As measured, HgSe (F-43m) has a Debye temperature of 151 K (from elastic constants, 10 MHz pulse-echo elastic constants). When zinc-blende HgSe is calculated with DFT-PBE (remark: doubtful), the longitudinal sound velocity v_l (polycrystalline) is 2.821 km s⁻¹, the speed of sound (shear waves, polycrystal) is 1.298 km s⁻¹ and the Debye temperature (elastic) is 138.9 K.
We ran DFT-PBE on B3 AlP and found that its volume is 20.9 Å³ per atom.
We ran DFT-r2SCAN on the (100) surface of HfThSi2O8 (I-4m2) (6.9 Å film) and found that its EA is 2.72 eV.
We ran DFT-PBEsol on a neutral H interstitial in SiO2 (P1) (24-atom cell) and found that its maximum host-atom displacement is 0.006 Å.